{"compound": "MoReS2Se2", "space_group": "Pm", "system": "+2.4% biaxial strain in the (001) plane, other dimensions held", "method": "PBE+D3(BJ)", "calculated band gap [eV]": 0.0}
{"compound": "CsI", "space_group": "Fm-3m", "system": "-3% biaxial strain in the (001) plane", "method": "GGA-PBEsol", "volume [Å³ per atom]": 53, "experiment": "unstrained CsI (Pm-3m): volume 47.62 Å³/atom (diffraction)"}